Within MACE-MPA-0 (machine-learned potential), Ba2 Hf1 O6 Zr1 (space group Fm$\bar{3}$m) is found to have a mean atomic volume of 15.1 Å³/atom.

Within SevenNet-0 (machine-learned potential), Co2 Ge8 Ni3 Pd3 (space group Pm) (+0.8% isotropic strain within the (100) plane) is found to have a mean atomic volume of 14.6 Å³/atom.

Cd3Pb5O8 (space group Imm2) was studied in SevenNet-0 (machine-learned potential) (remark: doubtful: it relaxed to a cell whose proportions differ from the given one's by over 8%), where its mean atomic volume equals 22.6 Å³/atom.

Within PET-OMat-S (machine-learned potential), Pb1 Se2 Sn1 (space group R$\bar{3}$m) is found to have a mean atomic volume of 28.9 Å³/atom.

Within PBEsol, Bi1 Zn1 (space group Pbca) (+0.8% isotropic strain within the (001) plane) is found to have a mean atomic volume of 26.5 Å³/atom. Experiment gives unstrained Bi1 Zn1 (P63mc) a volume of 33.44 Å³/atom (diffraction).

manganese metal (Mn) (space group Fm$\bar{3}$m) was studied in revPBE, where its mean atomic volume equals 11.0 Å³/atom. Measurements on Mn (I-43m) find a volume of 12.20 Å³/atom (diffraction).

Within PBEsol, Ge1 Se6 Si1 Sn1 (space group P2) (+1.6% isotropic strain within the (100) plane) is found to have a mean atomic volume of 35.7 Å³/atom.

Within SCAN, delta′-niobium mononitride is found to have a mean atomic volume of 10.6 Å³/atom. When it is measured, the volume is 10.55 Å³/atom (diffraction).